DFT results

PET-OMat-S (machine-learned potential) predicts that hexagonal AsLiSr in P6̄m2, #187 (remark: without LO-TO splitting) has a maximum zone-center phonon frequency (no LO-TO splitting) of 387 1/cm.
GGA-PBEsol gives tetragonal AlInTe₂ in I4/mcm, #140 (remark: without LO-TO splitting) a maximum zone-center phonon frequency (no LO-TO splitting) of 330 1/cm.
PET-OMAD-S (machine-learned potential) gives Hg5S2Se3 in R3m (remark: without LO-TO splitting) a maximum zone-center phonon frequency (no LO-TO splitting) of 267 1/cm.
PET-OMAD-S (machine-learned potential) gives tetragonal As₄BeMgSi₂ in I4̄2m, #121 (remark: without LO-TO splitting) a maximum zone-center phonon frequency (no LO-TO splitting) of 514 1/cm.
r²SCAN predicts that monoclinic CuTe₄V₂ in C2/m, #12 (remark: without LO-TO splitting) has a maximum zone-center phonon frequency (no LO-TO splitting) of 249 1/cm.
r²SCAN predicts that rhombohedral AsB₄PSb₂ in R3m, #160 (remark: without LO-TO splitting) has a maximum zone-center phonon frequency (no LO-TO splitting) of 754 1/cm.
GGA-PBEsol gives tetragonal AuK₅O₂S in P4/mmm, #123 (remark: without LO-TO splitting) a maximum zone-center phonon frequency (no LO-TO splitting) of 612 1/cm.
r²SCAN gives YbPt2Si2 in I4/mmm (remark: doubtful; without LO-TO splitting) a maximum zone-center phonon frequency (no LO-TO splitting) of 425 1/cm.
GGA-PBEsol gives Ga3Al5N8 in P3m1 (remark: without LO-TO splitting) a maximum zone-center phonon frequency (no LO-TO splitting) of 832 1/cm.
MACE-MPA-0 (machine-learned potential) gives tetragonal AlLuOY₂ in P4/mmm, #123 (P = 5 GPa) (remark: without LO-TO splitting) a maximum zone-center phonon frequency (no LO-TO splitting) of 406 1/cm.
r²SCAN predicts that hexagonal Ni₂TeY₂ in P6̄m2, #187 (biaxial ε∥ = -2%, (0001) plane) (remark: without LO-TO splitting) has a maximum zone-center phonon frequency (no LO-TO splitting) of 272 1/cm.
HSE gives cubic CoV in Pm3̄m, #221 (remark: without LO-TO splitting) a maximum zone-center phonon frequency (no LO-TO splitting) of 263 1/cm.
r²SCAN gives monoclinic SSe₄Sn₅ in C2/m, #12 (remark: without LO-TO splitting) a maximum zone-center phonon frequency (no LO-TO splitting) of 170 1/cm.
BEEF-vdW predicts that In3AlAs3Sb in Pmm2 (remark: without LO-TO splitting) has a maximum zone-center phonon frequency (no LO-TO splitting) of 317 1/cm.
r²SCAN predicts that ZrNb2Si2C5 in R3m (remark: without LO-TO splitting) has a maximum zone-center phonon frequency (no LO-TO splitting) of 816 1/cm.
Measurements on Co2MnGa (Fm-3m) find a highest zone-centre phonon of 260 cm⁻¹ (film, room-temperature infrared reflectance and transmittance). PET-OMat-S (machine-learned potential) predicts that Heusler Co2MnGa in Fm-3m (+2% biaxial strain in the (111) plane, other dimensions held) (remark: without LO-TO splitting) has a maximum zone-center phonon frequency (no LO-TO splitting) of 251 1/cm.
r²SCAN predicts that orthorhombic AlAsInP in Pmm2, #25 (remark: without LO-TO splitting) has a maximum zone-center phonon frequency (no LO-TO splitting) of 413 1/cm.
rVV10 predicts that trigonal HfSSe in P3m1, #156 (P = 2 GPa) (remark: without LO-TO splitting) has a maximum zone-center phonon frequency (no LO-TO splitting) of 316 1/cm.
r²SCAN gives trigonal C₅CrSi₃Ti in P3m1, #156 (biaxial ε∥ = +1%, (0001) plane) (remark: without LO-TO splitting) a maximum zone-center phonon frequency (no LO-TO splitting) of 821 1/cm.
GGA-PBEsol predicts that SrOs2O6 in P-31m (+1.5% biaxial strain in the (0001) plane) (remark: without LO-TO splitting) has a maximum zone-center phonon frequency (no LO-TO splitting) of 661 1/cm.
r²SCAN+D3(BJ)-ATM gives Zn2As3Br in C2/c (remark: without LO-TO splitting) a maximum zone-center phonon frequency (no LO-TO splitting) of 274 1/cm.
r²SCAN+D3(BJ) gives FeO4 in I-42m (at 6 GPa) (remark: without LO-TO splitting) a maximum zone-center phonon frequency (no LO-TO splitting) of 1011 1/cm.
PET-OMat-S (machine-learned potential) predicts that RbVCl6 in C2/m (remark: doubtful: it relaxed to a cell whose proportions differ from the given one's by over 8%; without LO-TO splitting) has a maximum zone-center phonon frequency (no LO-TO splitting) of 343 1/cm.
GFN1-xTB (tight binding) predicts that tetragonal AlP in P4₂/mnm, #136 (remark: without LO-TO splitting) has a maximum zone-center phonon frequency (no LO-TO splitting) of 396 1/cm.